tetragonal molybdenum tetrafluoride oxide (MoOF4) in I4 by r2SCAN+rVV10 => E_f -2.63 eV per atom; vs observed: MoOF4 (P21/c): formation enthalpy -1380 kJ/mol (alkaline hydrolysis calorimetry)